Calculated properties

With r2SCAN meta-GGA, we obtain for Ag3CaGa2 [Cmmm, #65] a magnetization M of 0.00 μ_B/atom. Calculations on the AlMgY (11-21) surface [P-62m, #189] with RPBE yield a RPBE-calculated oxygen adsorption energy ΔE_O* of -2.71 eV. Calculations on the Ca2CoOsSi2 (0 0 1) surface [P-4m2, #115] with RPBE yield a RPBE-calculated hydrogen adsorption energy ΔE_H* of -0.138 eV, a RPBE adsorption energy of CO of -1.25 eV and a DFT-RPBE adsorption energy of atomic hydrogen minus that of CO of 1.11 eV. With r2SCAN meta-GGA, we obtain for BNdPt2 [P6222, #180] a volume per atom of 17.2 Å³ per atom. Experimentally, it has a volume of 16.73 Å³/atom (diffraction). Calculations on Cr7N16Os [Pm, #6] with r2SCAN meta-GGA yield a density of 6.62 g cm⁻³, an energy above the convex hull of competing phases of 310 meV/atom, a cohesive energy Ec of 4.75 eV atom⁻¹ and a Fermi-level density of states of 0.21 per eV per atom. With the study of a defect (r²SCAN+rVV10, against HSE06's band edges), we obtain for Co in an interstitial position (Co_i) in Cu2HgSe2SiTe2 [C2, #5] a ΔHf of the defect at EF = E_VBM + Eg/2 in its most favorable growth limit of 2.21 eV and an interstitial formation energy at mid-gap (elemental reference) of 1.52 eV. Calculations on CdAl4Sb4S [R3m] with the study of doping limits (r²SCAN, against HSE06's band edges) yield a depth of the n-type pinning level below the bottom of the conduction band of 0.50 eV and a p-type pinning energy relative to the VBM of 0.02 eV. With r²SCAN+U, we obtain for AcO4V [P21/c, #14] an enthalpy of formation of -3.25 eV atom⁻¹. Calculations on Cu in an interstitial position (Cu_i) in LTO La2NiO4 with r²SCAN+U (remark: with the framework broken) yield an interstitial copper binding energy of -3.70 eV. Calculations on keatite O2Si with r²SCAN+rVV10 yield a density of 2.54 g cm⁻³, an energy above the convex hull of competing phases of 17 meV/atom and a cohesive energy Ec of 6.54 eV atom⁻¹. In experiments on O2Si (phase not stated), the density is 2.65 g/cm³ (crystalline) and the cohesive energy is 1864.9 kJ/mol, or 6.4428 eV per atom (standard enthalpy of atomization). Calculations on Ni2Sc2Si [Immm, #71] with r2SCAN meta-GGA yield a magnetization M of 0.00 μ_B/atom. With HSE06 hybrid DFT, we obtain for Se5SnTl2 [I4/mcm, #140] a computed min. direct gap of 0.93 eV and a bandgap calculated with spin–orbit coupling (SOC) of 0.86 eV. Calculations on Ca2AgSbO6 [P21/c] with r2SCAN meta-GGA yield a volume per atom of 13.1 Å³ per atom. Calculations on Ba3N2O12Si6 [P-3, #147] with r2SCAN meta-GGA yield a magnetization M of 0.00 μ_B/atom. Calculations on the (011) surface of Sb2F7 [P21/m] with r²SCAN+rVV10 yield a surface energy per unit area of 0.27 J m-2. With r²SCAN+rVV10, we obtain for OSb2Se2 [C2/m, #12] a bulk modulus B of 30 GPa. With r²SCAN+rVV10, we obtain for CdHg2S2Se [I-4m2, #119] an enthalpy of formation of -0.40 eV atom⁻¹. Calculations on BBa3O3P [P63/mmc, #194] with r2SCAN meta-GGA yield a shallow-donor binding energy in the hydrogenic effective-mass approximation of 110.9 meV, an effective donor Bohr radius aD of 4.7 Å and an effective static dielectric constant seen by a point charge of 14.8. Calculations on Ag2GeSSe2 [Cmc21, #36] with HSE06+D3 yield a volume per atom of 23.4 Å³ per atom. Calculations on CaF4S2Sb2 [I4/mmm, #139] with HSE06 hybrid DFT yield a computed energy gap of 2.33 eV. With r²SCAN+rVV10, we obtain for the AgCsTe3Zr (1 3 0) surface [Cmcm, #63] a surface energy per unit area of 0.38 J m-2. With r²SCAN+rVV10, we obtain for Ag2GeTe4Zn [I-4, #82] an enthalpy of formation of -0.18 eV atom⁻¹. Calculations on the PbSbTl2 (1 3 1) surface [Pbcm, #57] with r²SCAN+rVV10 yield a vacuum work function of 3.88 eV. Calculations on AlFeLu [Amm2, #38] with r2SCAN meta-GGA yield a computed energy gap of 0.00 eV.